Simulation summary

| Formula | Space group | Case | Functional | Calculated direct gap Eg,dir [eV] | experimental value |
|---|---|---|---|---|---|
| rhombohedral BSe | R3m, #160 | 2D sheet, 2-layer | HSE06+D3 | 4.001 | - |
| orthorhombic Ga5PAs3Sb | Imm2, #44 | (010) facet, 6.1 Å thick | HSE03 | 0.918 | - |
| orthorhombic CsI2Br | Pnma, #62 | (010) facet, 13.1 Å thick | r2SCAN+D4 | 2.229 | - |
| tetragonal In4AlPAs4 | I-4m2, #119 | (100) facet, 4.2 Å thick | HSE06 | 2.284 | - |
| monoclinic Hf2S3Te | C2/m, #12 | 2D sheet, 2-layer | r2SCAN+D3(BJ) | 0.344 | - |
| orthorhombic PtSnS | Pca21, #29 | (100) facet, 12.2 Å thick | HSE06 | 0.680 | - |
| MgPbSe2 | R3m | (11-20) surface, 8.0 Å film | sX-LDA | 2.313 | - |
| K2BaCd2Te4 | C2/m | (010) surface, 9.2 Å film | HSE06 | 1.493 | - |
| monoclinic LaAl3O6 | C2/c, #15 | (001) facet, 8.2 Å thick | HSE06 | 4.771 | - |
| orthorhombic Sn3GeO8 | Immm, #71 | - | HSE06 | 2.978 | - |
| LaLuO3 | P3m1 | (11-20) surface, 3.7 Å film | HSE06 | 4.180 | LaLuO3 (Pnma): optical gap = 5.6 eV (at an unstated temperature, on a single crystal) |
| cubic LaOH | F-43m, #216 | (110) facet, 11.9 Å thick | r²SCAN | 3.698 | - |
| wolframite-type MgMoO4 | - | (110) facet, 7.2 Å thick | HSE06 | 4.546 | bulk MgMoO4 (C2/m): band gap = 4.97 eV (single crystal, optical absorption edge) |
| KAuBr3 | - | (100) film, about 11 Å thick (on the ordered crystal's own axes), with I for the outermost Br | HISS | 1.167 | - |
| rhombohedral SnPS3 | R-3, #148 | 2D sheet, 3-layer | r2SCAN+rVV10 | 1.993 | - |
| orthorhombic Si2GeSn | Fmm2, #42 | (010) facet, slab thickness 14.5 Å, H-passivated | optB86b-vdW | 0.517 | - |